Computed values

PET-OMat-S (machine-learned potential) predicts that ScAlN2 in P4/mmm (at 3 GPa) has a V/N of 10.1 A^3/atom. PBEsol predicts that Hf2TiCoV4Ge4 in Amm2 (at 5 GPa) has a V/N of 14.7 A^3/atom. TM predicts that MgYAgCu in F-43m has a V/N of 19.3 A^3/atom. LDA predicts that Hf3ZrC4 in Pmmm has a V/N of 12.1 A^3/atom. HSE06 predicts that In5Ga2P5As2 in R3m (at 3 GPa) has a V/N of 24.0 A^3/atom. HSEsol gives AlNb2B6 in P6/mmm a V/N of 8.7 A^3/atom. PET-OMat-S (machine-learned potential) predicts that PbHgSSe in P3m1 has a V/N of 29.5 A^3/atom. SCAN+rVV10 predicts that Mg2YN in R-3m has a V/N of 18.8 A^3/atom. rVV10 gives LuGaTe3 in Cmc21 a V/N of 33.9 A^3/atom. PBEsol gives 2H-YCuO2 (ε_biax = +1% in the (0001) plane) a V/N of 15.3 A^3/atom. HSE03 predicts that ScCoIr2B2 in Cccm (-1% biaxial strain in the (010) plane) has a V/N of 11.8 A^3/atom. PBEsol predicts that Cd2Hg2S3Te in Pm has a V/N of 27.2 A^3/atom. r2SCAN+rVV10 predicts that LiCo2IO6 in R3 has a V/N of 9.7 A^3/atom. SevenNet-0 (machine-learned potential) predicts that Ga4GeAs2Se in I-42m has a V/N of 24.0 A^3/atom. GFN1-xTB (tight binding) predicts that SiGe in Fmmm (at 3 GPa) has a V/N of 23.3 A^3/atom. rev-vdW-DF2 predicts that zircon-type scandium vanadate in I4_1/amd (at 6 GPa) has a V/N of 11.4 A^3/atom. In the lab, ScVO4 (I41/amd) at ambient pressure shows a volume of 11.79 Å³/atom (296 K, diffraction). rigid-ion Morse (force field) predicts that GeSiO4 in I4_1md (+2% strain applied along the [110] axis) has a V/N of 9.0 A^3/atom. PBEsol gives Rb2HfBr4I2 in C2/m (+1.2% strain applied along the [010] axis) a V/N of 36.6 A^3/atom. PBEsol predicts that AgCr2BiCl8 in I422 (remark: not the ground state) has a V/N of 22.6 A^3/atom. PBEsol predicts that Ti2CuGe in P4/mmm has a V/N of 14.3 A^3/atom. MS1 gives Pt2Zn2Sn in P-3m1 a V/N of 17.4 A^3/atom. optB86b-vdW predicts that NaAlSnTeSe3 in P1 has a V/N of 30.7 A^3/atom. PET-OMAD-S (machine-learned potential) predicts that AlB2N3 in P3m1 has a V/N of 7.4 A^3/atom. PET-OMat-S (machine-learned potential) predicts that Sc4AsSe3 in Cmmm (+2% biaxial strain in the (001) plane) has a V/N of 21.2 A^3/atom. rMS-RPBEl predicts that HfTiIr2 in Imma has a V/N of 16.0 A^3/atom. PBEsol gives Pb3Sn2SeTe4 in I4mm (at 3 GPa) a V/N of 29.8 A^3/atom. r2SCAN+D3(BJ)-ATM gives C14 Be2W in P63/mmc a V/N of 10.3 A^3/atom. PBEsol+D3 predicts that 1T-tin(IV) sulfide has a V/N of 21.7 A^3/atom. SevenNet-0+D3(BJ) (machine-learned potential) predicts that CdZn3SnO6 in R3m has a V/N of 12.9 A^3/atom. PBEsol predicts that InAlPAs in R3m has a V/N of 24.1 A^3/atom. PBEsol gives AuGeTe4 in C2/m a V/N of 25.9 A^3/atom. PBEsol gives AlInSbBi in Pmm2 a V/N of 33.3 A^3/atom.